Q: What does DFT-LDA give for the (010) face of TiTaAl4 in #38 (film thickness 5.8 Å)?
A: The density of states within about 0.2 eV of the Fermi level is 0.613 states/eV per atom.

Q: What does r²SCAN give for the (111) face of Fe3Ge in #221 (film thickness 6.3 Å)?
A: The magnetic moment is 1.95 μB per atom.

Task: estimate the GGA-PBEsol result for the (10-10) face of NiCuSb2 in #164 (film thickness 3.5 Å).
Answer: surface energy 0.72 J/m²

When unstrained PbO (tetragonal alpha-PbO (litharge), P4/nmm) is measured, the band gap is 1.8 eV (single crystal, reflectivity).
Task: estimate the HSE06@PBE result for alpha-plumbous oxide in #129 (-1.5% biaxial strain in the (001) plane).
Answer: computed widest gap near the Fermi level 1.895 eV and computed gap between filled and empty levels 1.895 eV

Q: What does r²SCAN give for a 2D slab of rhombohedral chromic bromide (1 layer thick)?
A: The ionization energy is 6.96 eV.

Task: estimate the rSCAN result for MoGeSi in I4mm.
Answer: density of states within about 0.2 eV of the Fermi level 0.088 states/eV per atom

Measurements on Mo (Im-3m) find a mean surface energy of 1.96 J/m² (solid-vapor, at the melting point).
Q: What does PET-OMAD-S (machine-learned potential) give for the (110) face of molybdenum (Mo) in #229 (film thickness 13.4 Å)?
A: The surface energy is 2.99 J/m².

Q: What does SevenNet-0 (machine-learned potential) give for WSiC2 in #156?
A: The elastic constant C44 is 37.17 GPa.

Task: estimate the BLYP result for the (110) surface of vacancy-ordered double perovskite Cs2PtBr6 in Fm-3m (7.5 Å film) (remark: doubtful: it includes the strain energy of another functional's geometry).
Answer: surface energy 0.04 J/m²

Q: What does GGA-PBE give for the (100) surface of BVS4 in I-4 (5.0 Å film) (remark: doubtful: it includes the strain energy of another functional's geometry)?
A: The surface energy is -0.09 J/m².

In experiments on HfO2 (P21/c), the formation enthalpy is -1145 kJ/mol (298 K, Barin thermochemical tables).
Q: What does r²SCAN give for monoclinic hafnium(IV) oxide (remark: doubtful: it includes the strain energy of another functional's geometry)?
A: The formation energy is -3.93 eV per atom.

Task: estimate the DFT-LDA result for the (110) face of Ti2ZrCN2 in #107 (film thickness 4.4 Å) (remark: doubtful: it includes the strain energy of another functional's geometry).
Answer: surface energy 1.97 J/m²

Task: estimate the PET-MAD-S 1.6 (machine-learned potential) result for the v(S)⁰ defect in ordered W0.5Mo0.5S0.5Te1.5 in #156 (24-atom cell, μi = μi(pure element)) (remark: doubtful: it includes the strain energy of another functional's geometry).
Answer: formation energy 4.04 eV

Task: estimate the PBEsol+D3(BJ) result for the (111) surface of antifluorite Li2Se in Fm-3m (10.3 Å film).
Answer: electron affinity 0.92 eV

Q: What does GGA-PBE give for the (010) face of ScVB2 in #11 (film thickness 7.6 Å) (remark: doubtful: it includes the strain energy of another functional's geometry)?
A: The surface energy is 2.58 J/m².

Measurements on SiC (β, F-43m) find a formation enthalpy of -0.3382 eV/atom (298.15 K).
Task: estimate the AM05 result for SiC in Ama2 (remark: doubtful: it includes the strain energy of another functional's geometry).
Answer: formation energy 0.72 eV per atom

Experiment gives GaAl3N4 (alloy, P63mc) a band gap of 5.2 eV (film, doped, 295 K, photoluminescence).
Q: What does HSE06@PBE give for GaAl3N4 in Cm?
A: The computed band gap is 4.85 eV.

Q: What does SevenNet-l3i5+D3(BJ) (machine-learned potential) give for monoclinic germanium monoarsenide?
A: The volume is 22.8 Å³ per atom.

When Pd (Fm-3m) is measured, the work function is 4.96 eV (298 K, photoelectric).
Task: estimate the GGA-PBEsol result for the (10-10) face of dhcp palladium in #194 (film thickness 4.7 Å).
Answer: work function 5.36 eV

Task: estimate the DFT-LDA result for ordered Zr0.5Ti0.5Si2 in #38.
Answer: formation energy -0.71 eV per atom

Measurements on Se (hexagonal, P3121) find a bulk modulus of 7.9 GPa (piston displacement).
Q: What does MACE-MPA-0 (machine-learned potential) give for simple cubic Se in Pm-3m?
A: The bulk modulus is 68 GPa.

Q: What does GGA-PBE give for the v(Ag)⁰ defect in silver sesquioxide (Ag2O3) in #43 (supercell of 30 atoms, under silver-rich conditions)?
A: The formation energy is 3.65 eV.

Q: What does PBE+D3 give for ordered Sn0.5Ge0.5Sb2Te4 in #8 (remark: doubtful: the gap is so narrow that the bands may be crossed or inverted)?
A: The computed band gap is 0.09 eV.

Task: estimate the GGA-PBE result for the (11-20) face of In3NPAs in #156 (film thickness 4.0 Å).
Answer: electron affinity 3.83 eV